Simulation summary

| Formula | Case | experimental value | Method | Result |
|---|---|---|---|---|
| omega-phase Nb | - | - | PET-OMat-S (machine-learned potential) | elastic constant C11 216.3 GPa; elastic constant C12 144.1 GPa; elastic constant C13 109.2 GPa; elastic constant C33 302.1 GPa; elastic constant C44 -16.58 GPa |
| tetragonal LiInO<sub>2</sub> | -2.4% biaxial strain parallel to (001) | unstrained LiInO2 (tetragonal, I41/amd): band gap = 4.0 eV (powder, UV-vis diffuse reflectance) | HSE06@PBE | calculated band gap 3.25 eV |